Task: estimate the r2SCAN meta-GGA result for SiSe2 [Pa-3] (remark: without LO-TO splitting).
Answer: ω_max(Γ) 318 cm⁻¹
Experimentally, SiSe2 (bulk chain structure of edge-sharing tetrahedra, Ibam) has a highest zone-centre phonon of 515 cm⁻¹ (Raman).

Task: estimate the HSE06 hybrid DFT result for gamma-nickel(II) orthosilicate (+1.6% biaxial (110) strain at constant perpendicular cell length) (remark: without LO-TO splitting).
Answer: ω_max(Γ) 816 cm⁻¹
In the lab, unstrained Ni2SiO4 (Fd-3m) shows a highest zone-centre phonon of 848 cm⁻¹ (Raman).

Q: What does GGA-PBEsol give for orthorhombic Co₄Ni [Immm] (-1.2% equibiaxial strain in (100)) (remark: without LO-TO splitting)?
A: The ω_max(Γ) is 279 cm⁻¹.

Q: What does PET-OMat-S (machine-learned potential) give for tetragonal BeCN₂ [I-4m2] (under uniaxial strain of -2% in the [001] direction) (remark: without LO-TO splitting)?
A: The ω_max(Γ) is 2158 cm⁻¹.